Calculated properties

## Cd2Mn3O8 [C2/m], pH: 14
derived from a Pourbaix diagram (r2SCAN, with tabulated energies of ions and oxides) results
maximum Pourbaix decomposition energy per Mn atom at pH 14 from 0.6 to 1.5 V: 0.37 eV